Compound	Space group	System	experimental value	Functional	Remark	Result
Bi2Sb2STe5	P2/m, no. 10	ε_biax = +1.5% in the (001) plane	-	rev-vdW-DF2	-	average volume per atom 32.8 A^3/atom
AgNbGe2	P4/nmm, no. 129	-	-	PET-MAD-S 1.6 (machine-learned potential)	without LO-TO splitting	maximum zone-center phonon frequency (no LO-TO splitting) 232 1/cm
CrIr3	Pm-3m	+0.75% shear strain between [110] and [001]	-	PBEsol+DMFT	-	maximum PM-phase persistent d-shell moment 0.969 Bohr magnetons; maximum instantaneous local moment of a d shell 2.244 Bohr magnetons; QP mass enhancement 1.679
C	C2/m, no. 12	uniaxial strain ε = -0.5% along [100]	unstrained C (Fd-3m): volume = 5.67 Å³/atom (323 K, diffraction)	vdW-DF2	-	average volume per atom 6.3 A^3/atom
Mn2C	I4/mcm, no. 140	-	-	DFT (LDA)	-	magnetization M 0.27 μB per atom
CsICl6	R-3, no. 148	-	-	PET-MAD-S 1.6 (machine-learned potential)	-	bulk modulus K 10 GPa
RuAl2B2	P4/mbm	-	-	DFT-HSE06	without LO-TO splitting	maximum zone-center phonon frequency (no LO-TO splitting) 901 1/cm
Ta2AgNaN4	P1, no. 1	under 2 GPa	-	CHGNet 0.3.0 (machine-learned potential)	-	average volume per atom 15.4 A^3/atom
Zn2KI5	C2, no. 5	-	-	DFT-r2SCAN	-	average volume per atom 41.6 A^3/atom
GaSc2YC	P4/mmm, no. 123	lattice parameters set to YSc2AlC values	-	MACE-MPA-0 (machine-learned potential)	-	elastic stiffness c44 63.11 GPa; Poisson's ratio (Voigt–Reuss–Hill average) 0.189; polycrystalline longitudinal sound velocity 6.486 km/s; transverse wave speed cT in a polycrystalline solid 4.017 km/s; θD^el 488.1 K
In5CuPd4	P3m1, no. 156	ε_biax = +1% in the (0001) plane	-	PET-MAD-S 1.6 (machine-learned potential)	-	average volume per atom 18.7 A^3/atom
Xe	Im-3m, no. 229	-	-	r²SCAN+D3(BJ)	-	average volume per atom 62.9 A^3/atom